At the PET-OMAD-S (machine-learned potential) level, CsPOBrCl3 (space group P1) shows a bulk modulus of 7 GPa.

At the PET-OMAD-S (machine-learned potential) level, CdSnPSb (space group I2_12_12_1, orthorhombic) shows a bulk modulus of 49 GPa.

According to MACE-MPA-0 (machine-learned potential), YCuGe (space group P6_3mc, hexagonal) has a bulk modulus of 80 GPa.

According to PET-OMAD-S (machine-learned potential), In5Ga2P7 (space group R3m) has a bulk modulus of 68 GPa.

At the PBEsol level, Hf2PbGeO8 (space group Cmm2, orthorhombic) shows a bulk modulus of 197 GPa.

At the Stillinger-Weber (force field) level, ordered CdS0.6Te0.4 (space group R3m, rhombohedral) shows a bulk modulus of 51 GPa.

According to HISS, LaSeO3Cl (space group P2_1/m, monoclinic) has a bulk modulus of 43 GPa.

At the SevenNet-0 (machine-learned potential) level, Ag2ZnO2 (space group Ibam, orthorhombic) shows a bulk modulus of 28 GPa.

At the vdW-DF3-opt2 level, TiNbVW (space group F-43m, cubic) shows a bulk modulus of 191 GPa.

According to PBEsol, BaMn2Sb2O (space group P4/mmm, tetragonal) has a bulk modulus of 62 GPa.

At the PET-OMAD-S (machine-learned potential) level, HgIn2TeSe3 (space group Cm) shows a bulk modulus of 32 GPa.

Experimentally, ZnO (Fm-3m) has a bulk modulus of 202.5 GPa (powder, 300 K, high-pressure X-ray diffraction). According to PBEsol, rock salt ZnO (space group Fm-3m, cubic) has a bulk modulus of 190 GPa.